Calculated properties

Calculations on C2H6S6 (space group P21/c) with r²SCAN+D3(BJ)-ATM yield a formation energy of 0.0 eV/atom.
Calculations on CaCdCu4O6 (space group P21/m) with SevenNet-l3i5 (machine-learned potential) yield a formation energy of -1.0 eV/atom.
Calculations on the manganese platinum bismuth oxide MnPtBi2O8 (space group Cmmm) with PBEsol yield a volume of 13 Å³/atom.
Calculations on Ag6Si2O7 (space group C2/m) with AM05 yield a calculated band gap of 0.2 eV.
Calculations on HgCdZn3SeTe4 (space group Pm) (+3% uniaxial strain parallel to [010]) with Stillinger-Weber (force field) yield a volume of 29 Å³/atom.
With PET-OMat-S (machine-learned potential), we obtain for Mn4AuAl5 (space group P4/mmm) an elastic constant C44 of 73.69 GPa, a Poisson's ratio (Hill average) of 0.283, a longitudinal speed of sound in a polycrystal of 5.926 km/s, a transverse speed of sound in a polycrystal of 3.257 km/s and an elastic Debye temperature of 449.8 K.
With HSE06, we obtain for YbPt5 (space group Cm) (+2% biaxial strain in the (001) plane) a calculated band gap of 0.0 eV.
Calculations on the lithium manganese tin selenide Li2MnSnSe4 (space group I-4) with HSE12s yield a largest spin moment on one atom of 4.547 μB.
Calculations on beta-KrF2 (space group P42/mnm) (external pressure of 1 GPa) with rev-vdW-DF2 yield a volume of 19 Å³/atom.
With PET-OMat-S (machine-learned potential), we obtain for the Au-Ni compound Au5Ni4 (space group C2/m) (remark: without LO-TO splitting) a highest zone-center phonon of 193 cm-1.
Calculations on the yttrium cobalt phosphide Y2Co5P2 (space group P4/mmm) with WC yield a spin polarisation near the Fermi level of -35.46 % and a largest spin moment on one atom of 0.484 μB.
Calculations on the Ti-Mo-Co compound Ti3MoCo4 (space group R-3m) with r2SCAN yield a volume of 13 Å³/atom.
With SCAN+rVV10, we obtain for the Zn-Ni compound Zn7Ni (space group Fm-3m) a calculated band gap of 0.0 eV.
With PET-OMat-S (machine-learned potential), we obtain for face-centered cubic Ag a volume of 18 Å³/atom. As measured, Ag (Fm-3m) has a volume of 17.05 Å³/atom (293 K, diffraction).
With r2SCAN, we obtain for the Ta-Pd compound TaPd (space group P4/nmm) a lattice constant a of 3.288 Å, a lattice constant c of 6.064 Å, a density of 14.56 g/cm³ and a mean distance to the nearest neighbour of 2.694 Å.
With SevenNet-l3i5 (machine-learned potential), we obtain for Ce2O2S (space group P-3m1) (under biaxial strain of +3% in the (0001) plane) a volume of 19 Å³/atom.
Calculations on the Fe-Pt-Co compound FePt2Co6 (space group C2/m) with MACE-MPA-0 (machine-learned potential) (remark: without LO-TO splitting) yield a highest zone-center phonon of 220 cm-1.
With r2SCAN, we obtain for the manganese phosphide Mn3P (space group I-4) (-0.8% uniaxial strain parallel to [001]) (remark: doubtful) a volume of 13 Å³/atom. In the lab, unstrained Mn3P (I-4) shows a volume of 12.13 Å³/atom (diffraction).
With LDA, we obtain for ordered GeS0.5Se0.5 (space group Pmn21) (under biaxial strain of +1.6% in the (010) plane) (remark: doubtful: it relaxed to a cell whose proportions differ from the given one's by over 8%) a hole mass (harmonic mean over directions) of 0.300 m_e, an energy relative to the unstrained cell of 3.206 meV/atom and a mean in-plane stress, positive in tension of 1.751 GPa.
Calculations on SnWS2Se2 (space group R3m) (external pressure of 3 GPa) with rev-vdW-DF2 yield a density of states within about 0.2 eV of the Fermi level of 0.320 states/eV per atom.
Calculations on the sodium carbide NaC (space group Fm-3m) with PET-OMat-S (machine-learned potential) yield an energy relative to the I41/acd structure of 2240 meV/atom.
With LDA, we obtain for Sr4Sb2S (space group I4/mmm) a formation energy of -1.3 eV/atom.
Calculations on CIN (space group P4/nmm) with r²SCAN+D3(BJ) yield a volume of 27 Å³/atom.
With HISS, we obtain for the Mn-Ni-Zn compound MnNiZn2 (space group I4/mmm) (external pressure of 3 GPa) (remark: doubtful: it relaxed to a cell whose proportions differ from the given one's by over 8%) a calculated band gap of 0.0 eV.
With LDA, we obtain for 3R-MoS2 (space group R3m) a calculated smallest direct gap of 1.798 eV.
Calculations on CuSr2O2I (space group R-3m) with PBEsol yield an elastic constant C33 of 81.09 GPa, an elastic constant C44 of 16.31 GPa, a Poisson's ratio (Hill average) of 0.329, a longitudinal speed of sound in a polycrystal of 4.006 km/s, a transverse speed of sound in a polycrystal of 2.024 km/s and an elastic Debye temperature of 236.4 K.
Calculations on Cu3InS6 (space group Cmmm) with HSE06 (remark: doubtful: it includes the strain energy of another functional's geometry) yield a formation energy of 0.0 eV/atom.
Calculations on the Zr-Au-Ag compound Zr2AuAg (space group Pmma) with r2SCAN yield a formation energy of -0.4 eV/atom.
Calculations on the tungsten platinum sulfide WPtS4 (space group P2/m) with r²SCAN+rVV10 yield a formation energy of -0.4 eV/atom.
Calculations on palmierite-type V2Sr3O8 (+3% biaxial strain in (0001), no Poisson relaxation) with LDA yield an electron effective mass of 1.80 m_e.
With HSE06, we obtain for NaKPH (space group P3m1) (-1.5% uniaxial strain parallel to [11-20]) a calculated smallest direct gap of 2.155 eV, a hole mass (harmonic mean over directions) of 0.974 m_e, an energy relative to the unstrained cell of 0.683 meV/atom and a uniaxial stress, positive in tension of -0.573 GPa.
Calculations on the Sc-Os compound ScOs2 (space group Fd-3m) (constrained to the NpOs2 lattice) with r2SCAN yield a Poisson's ratio (Hill average) of 0.443.